Formula	Space group	Case	Method	Remark	Result	experimental value
monoclinic NiSnNb2O8	C2/m, No. 12	-	LDA	doubtful	CBM effective mass 3.86 m₀	-
orthorhombic ordered Si0.5Ge0.5	Imm2, No. 44	+1.6% uniaxial strain along [100], other dimensions held	GFN1-xTB (tight binding)	-	E(ε) − E(0) 2.407 meV/atom; uniaxial stress σ (positive in tension) 2.038 GPa	-
B2AlP3	P3m1	-	MACE-MPA-0 (machine-learned potential)	-	cell volume per atom 14 Å3/atom	-
monoclinic SnGe3Se3Te	Pm, No. 6	-	rev-vdW-DF2	-	hole effective mass (harmonic mean over directions) 0.312 m₀	-
trigonal ZrSSe	P3m1, No. 156	-	optB88-vdW	-	G_Hill 25.05 GPa; Hill Young's modulus E_H 61.53 GPa; second-order elastic constant C11 124.7 GPa; second-order elastic constant C12 26.65 GPa; second-order elastic constant C13 10.97 GPa	-
NiO	P4/nmm	-	vdW-DF-C09	-	cell volume per atom 10 Å3/atom	NiO (Fm-3m): volume = 9.11 Å³/atom (diffraction)
tetragonal Cs4TiSnCl12	P4/mmm, No. 123	-	PET-MAD-S 1.6 (machine-learned potential)	-	compression modulus 11 GPa	-
ordered SnS1.5Se0.5	-	two-dimensional crystal, +3% uniaxial strain along a shortest lattice vector	r²SCAN	-	E(ε) − E(0) 7.192 meV/atom; σ_2D (uniaxial, tensile positive) 1.896 N/m	-
orthorhombic LaTiSi2	Pmn21, No. 31	+1% biaxial strain in the (001) plane, other dimensions held	r²SCAN	-	density of states within about 0.2 eV of the Fermi energy 0.617 states/eV per atom	-
orthorhombic CrPd2NiB2	C222, No. 21	-	GGA-PBE	-	a-axis lattice constant 5.256 Å; cell parameter along the b axis 8.657 Å; lattice constant c 9.312 Å	-
trigonal selenium (Se)	P3121, No. 152	+2% uniaxial strain along [11-20], other dimensions held	LDA	doubtful: the gap is so narrow that the bands may be inverted	CBM effective mass 0.07 m₀	-
wurtzite cadmium selenide	-	at 2 GPa	r²SCAN	-	hole effective mass (harmonic mean over directions) 0.283 m₀	CdSe (P63mc) at ambient pressure: hole mass = 0.6 m_e